Compound & Space group & experiment & Method & Volume [Å³/atom] \\
\hline
Au$_{3}$In & I4/mmm & Au3In (Pmmn): volume 17.98 Å³/atom (diffraction) & r2SCAN & 18.4 \\
GdIr$_{4}$B$_{4}$ & P4$_{2}$/n & - & r2SCAN & 12.8 \\
NpTe$_{2}$I$_{2}$ & C2/m & - & r2SCAN+rVV10 & 40.2 \\
FrCuVF6 & Imma & - & r2SCAN+U & 15.8 \\
Ba2Cu2SbP & P-6m2 & - & r2SCAN+rVV10 & 26.0 \\
Zr$_{2}$Pd$_{3}$Zn$_{2}$ & C2/m & - & r2SCAN & 17.0 \\
YCu8Ag3 & R3m & - & r2SCAN & 14.2 \\
Ca$_{2}$Pd$_{3}$PtSb$_{4}$ & P$\bar{4}$m2 & - & r2SCAN & 22.6 \\
Mn$_{4}$GaC$_{2}$P & P$\bar{6}$m2 & - & r2SCAN & 11.0 \\
SrAg$_{2}$GaSi & I4mm & - & r2SCAN & 20.9 \\
BaPdAuBi$_{2}$ & P2$_{1}$/m & - & r2SCAN+rVV10 & 27.3 \\
Ti$_{2}$MnFe & P4/mmm & - & r2SCAN & 13.8 \\
Co$_{5}$(HPO$_{4}$)$_{2}$(PO$_{4}$)$_{2}$·4H$_{2}$O & C2/c & - & r2SCAN+U & 9.1 \\
LaIrCu4 & Cmmm & - & r2SCAN & 15.6 \\
Rb5GaBr6 & C2/m & - & r2SCAN+rVV10 & 38.3 \\
Sr2NiAuSn4 & Amm2 & - & r2SCAN & 25.9 \\
Zr6RuBi2 & P-62m & - & r2SCAN & 22.6 \\
PdSiTe$_{3}$ & C2/m & - & r2SCAN+rVV10 & 29.8 \\
Ba$_{2}$MgAu$_{3}$Ge$_{4}$ & P$\bar{4}$m2 & - & r2SCAN & 23.1 \\
Zr$_{2}$TiNi$_{4}$P$_{4}$ & Pm & - & r2SCAN & 14.2 \\
Na3InCr2Se6 & C2/m & - & r2SCAN & 21.9 \\
Tl3Pu3HfTe8 & R-3m & - & r2SCAN+rVV10 & 36.5 \\
Ba3Ir2NbO9 & P63/mmc & - & r2SCAN & 13.7 \\
LaAgAu$_{2}$Ga$_{2}$ & P$\bar{3}$m1 & - & r2SCAN & 20.6 \\
CaInGa$_{3}$ & Pmn2$_{1}$ & - & r2SCAN & 22.1 \\
MnCrSnCl$_{6}$ & Cc & - & r2SCAN+U+rVV10 & 24.9 \\
ScZrFeRu & F$\bar{4}$3m & - & r2SCAN & 16.1 \\
Cs$_{3}$Zr$_{2}$P$_{5}$S$_{18}$ & Cc & volume 28.04 Å³/atom (diffraction) & r2SCAN+rVV10 & 28.1 \\
Y2WIr3 & P63/mmc & - & r2SCAN & 18.3 \\
Ca$_{2}$Au$_{3}$InAl$_{4}$ & P$\bar{4}$m2 & - & r2SCAN & 20.7 \\
Cu$_{3}$Zn$_{5}$ & Cmmm & - & r2SCAN & 12.8 \\
LaCu$_{2}$GeN & Cmcm & - & r2SCAN & 15.5 \\